Within HSE06 hybrid DFT, an As substitutional on P in CrPS4 (C2/m, no. 12) (1/6 substitution) is found to have a theoretical maximum gap around the Fermi energy of 2.009 eV, a theoretical HOMO-LUMO gap of 2.009 eV, a net magnetic moment of the simulation cell (spin only) of 18 μB and a highest spin magnetic moment among all atomic sites of 3.014 μB. Experimentally, undoped CrPS4 (C2/m) has an optical gap of 1.4 eV (optical absorption edge).

the In2RuMg(010) surface (Cmcm, no. 63) (10.5 Å thick film) was studied in SevenNet-0 (machine-learned potential), where its E_surf equals 0.48 J/m2.

the Ag2PtMg6(10-11) surface (P-3m1, no. 164) (14.7 Å thick film) was studied in HSE12s (remark: doubtful: it includes the strain energy of another functional's geometry), where its E_surf equals 0.79 J/m2.

A (110)-oriented slab of CrMo (approx. thickness 10 Å, Fe instead of the outermost Cr) was studied in GGA-PBEsol, where its mean nearest-neighbour distance equals 2.500 angstrom, its z_max − z_min of the atomic positions equals 8.425 angstrom and its substituent–host NN distance in the slab equals 2.421 angstrom.